DFT results

triclinic lithium iron oxide (LiFeO₃) (#1), manganese incorporated on the iron sublattice (Mn_Fe) (site 2 of 2), 1 in 6; vdW-DF-cx (remark: not the ground state; doubtful: it includes the strain energy of another functional's geometry); substitution energy: -1.1 eV
Sc4InAl2N7 (Cm), neutral In-on-Al antisite (site 2 of 2), 42-atom cell; RS-DDH; theoretical widest gap near the Fermi level: 2.075 eV; theoretical gap between filled and empty levels: 2.075 eV
Au2GeSb (Pmmn), (001) surface, 14.8 Å film; r2SCAN; surface energy: 0.3 J/m²
CoCrAs2 (Pmn21), (100) surface, 6.9 Å film; rMS-RPBEl; work function: 4.5 eV
monoclinic BaSeAsPO₈ (#8); sX-LDA (remark: doubtful); hole mass (harmonic mean over directions): 1.827 m_e
trigonal MnPbTeO₆ (112̄0) surface (#149), 5.1 Å film; PBEsol+SOC (remark: not the ground state); net magnetic moment: 0.3 μB per atom
Au6Cu5 (Immm); HSE06; density of states within about 0.4 eV of the Fermi level: 0.214 states/eV per atom
melilite-type Ba₂CuGe₂O₇; r2SCAN; lattice constant a: 8.521 Å; lattice constant c: 5.415 Å; density: 5.029 g/cm³; mean distance to the nearest neighbour: 1.920 Å; mean distance from Cu to its 4 nearest neighbours: 1.944 Å [lab value: a = 8.466, c = 5.445 Å (tetragonal, non-centrosymmetric, X-ray diffraction)]